- AgLuS2 (R-3m): r2SCAN+rVV10 calculated bandgap energy 2.4 eV
- BaNbO2N (P4mm): DD-r2SCANH with spin-orbit coupling calculated bandgap energy 3.2 eV; vs measured: BaNbO2N (alloy, Pm-3m): band gap 1.7 eV
- Ac3TiBi5 (P63/mcm): r2SCAN+rVV10 calculated bandgap energy 0.0 eV
- Cs5GeP3 (P-62m): hybrid DFT (HSE06) calculated bandgap energy 0.6 eV
- Tl3SbSe3 (P213): r2SCAN+rVV10 calculated bandgap energy 1.2 eV
- K3NaSr4Bi4 (P-3m1): HSE06 with spin-orbit coupling calculated bandgap energy 0.2 eV
- TlPb2SbTe4 (Cmmm): hybrid DFT (HSE06) calculated bandgap energy 0.5 eV
- Ac4BiSb3O4 (Cm): r2SCAN+rVV10 calculated bandgap energy 0.1 eV
- HfSeS (P21/m): hybrid DFT (HSE06) calculated bandgap energy 1.5 eV
- Li2AuBi (Fm-3m): DFT (r2SCAN) calculated bandgap energy 0.0 eV
- Na2ZnSiS4 (I-4): DD-RSH-CAM with spin-orbit coupling calculated bandgap energy 5.4 eV
- NaBaLuF6 (I-4): hybrid DFT (HSE06) calculated bandgap energy 8.8 eV
- AgSnSbSe3 (Pmn21): hybrid DFT (HSE06) calculated bandgap energy 1.4 eV
- KTh2V3O12 (C2/c): hybrid DFT (HSE06) calculated bandgap energy 4.9 eV
- Pt3Cd (Pm-3m): DFT (r2SCAN) calculated bandgap energy 0.0 eV
- Na2TlAgBr4 (P4/mmm): hybrid DFT (HSE06) calculated bandgap energy 0.5 eV
- AcOI (P4/nmm): an optimally tuned hybrid with spin-orbit coupling calculated bandgap energy 5.6 eV
- Cs3LuF6 (Fm-3m): hybrid DFT (HSE06) calculated bandgap energy 7.6 eV
- Ba2CaUO6 (P21/c): DFT (r2SCAN) calculated bandgap energy 2.5 eV
- MgHf2S3 (R3m): DFT (r2SCAN) calculated bandgap energy 0.0 eV
- Cs4CaF6 (R-3): DFT (r2SCAN) calculated bandgap energy 5.8 eV
- alpha-LaS2 (P21/c): DD-r2SCANH with spin-orbit coupling calculated bandgap energy 1.6 eV
- FeSbTe (P21/c): DFT (r2SCAN) calculated bandgap energy 0.0 eV
- Dy2O2Te (I4/mmm): hybrid DFT (HSE06) (remark: 4f levels left out) calculated bandgap energy 1.7 eV
- LiBaCl3 (Cmcm): hybrid DFT (HSE06) calculated bandgap energy 6.0 eV
- Mn4Se3S (P-6m2): r2SCAN+rVV10 calculated bandgap energy 1.0 eV
- Pb2CdO2I2 (C2/m): hybrid DFT (HSE06) calculated bandgap energy 3.0 eV
- lithium bifluoride (R-3m): hybrid DFT (HSE06) calculated bandgap energy 10.4 eV
- KSbTe2 (Fd-3m): hybrid DFT (HSE06) calculated bandgap energy 1.4 eV
- PbHg2F6 (I4/mmm): hybrid DFT (HSE06) calculated bandgap energy 2.6 eV
- LuYPtAg (F-43m): DFT (r2SCAN) calculated bandgap energy 0.0 eV
- indium(III) selenide (P31m): hybrid DFT (HSE06) calculated bandgap energy 0.8 eV; vs measured: In2Se3 (phase not stated): band gap 1.3 eV